{"formula": "NiNbSi(100) slab", "sg": "P4/nmm", "case": "3.5 Å thick layer", "xc": "r²SCAN+rVV10", "calculated band gap [eV]": 0.00}
{"formula": "L10 PtNi", "sg": "P4/mmm", "case": "Nb_Ni center, 1/16 substitution", "xc": "DFT-r2SCAN", "remark": "doubtful: it includes the strain energy of another functional's geometry", "ΔE_sub [eV]": -1.91}
{"formula": "TiSe₂ (titanium diselenide)", "sg": "R-3m", "xc": "optB88-vdW", "average volume per atom [A^3/atom]": 23.7, "experiment": "TiSe2 (P-3m1): volume 21.60 Å³/atom (diffraction)"}
{"formula": "Ga₅In₃Se₄S₄", "sg": "P3m1", "case": "As_Se center (site 2 of 4), 1/12 substitution", "xc": "r²SCAN+D4", "remark": "doubtful", "total spin moment per cell [μB]": 0.092, "largest local magnetic moment (spin contribution) [μB]": 0.030}